With DFT (PBEsol), we obtain for trigonal Mo2Ta2CN3 (P3m1) (uniaxial strain ε = +1% along [0001]) an atomic volume of 10 A^3/atom.

Calculations on trigonal Co4VSi5 (P3m1) with hybrid DFT (HSE06) yield an atomic volume of 13 A^3/atom.

Calculations on tetragonal InAg2AsS4 (I-4) with hybrid DFT (HSE06) yield an atomic volume of 25 A^3/atom.

With DFT (r2SCAN), we obtain for Ti3Ru4Sb (R-3m) an atomic volume of 15 A^3/atom.

Calculations on monoclinic NbTaMo2As6 (Cm) (under 12 GPa pressure) with DFT (r2SCAN) yield an atomic volume of 17 A^3/atom.

Calculations on tetragonal AgK5O2Se (P4/mmm) with HISS yield an atomic volume of 28 A^3/atom.

In experiments on C2H2BClF3N (P-1) at ambient pressure, the volume is 12.98 Å³/atom (173 K, diffraction). With r2SCAN+D3(BJ)-ATM, we obtain for triclinic C2H2BClF3N (P-1) (under 1.5 GPa pressure) an atomic volume of 11 A^3/atom.

In the lab, Cu2ZnSnS4 (I-4) shows a volume of 20.02 Å³/atom (293 K, diffraction). Calculations on Cu2ZnSnS4 (I-4) with hybrid DFT (HSE06) yield an atomic volume of 20 A^3/atom.

Calculations on orthorhombic Fe11Si (Cmmm) with DFT (r2SCAN) yield an atomic volume of 12 A^3/atom.

Experiment gives GaInO3 (P63/mmc) a volume of 11.42 Å³/atom (diffraction). With SevenNet-l3i5 (machine-learned potential), we obtain for monoclinic GaInO3 (C2/c) an atomic volume of 13 A^3/atom.

Experiment gives C10H2CuF12O4 (P-1) at ambient pressure a volume of 12.02 Å³/atom (100 K, diffraction). With MACE-MPA-0+D3(BJ) (machine-learned potential), we obtain for triclinic C10H2CuF12O4 (P-1) (under 4 GPa pressure) an atomic volume of 10 A^3/atom.

In experiments on CuSrSF (P4/nmm), the volume is 16.94 Å³/atom (diffraction). With vdW-DF3-opt2, we obtain for tetragonal CuSrSF (P4/nmm) an atomic volume of 17 A^3/atom.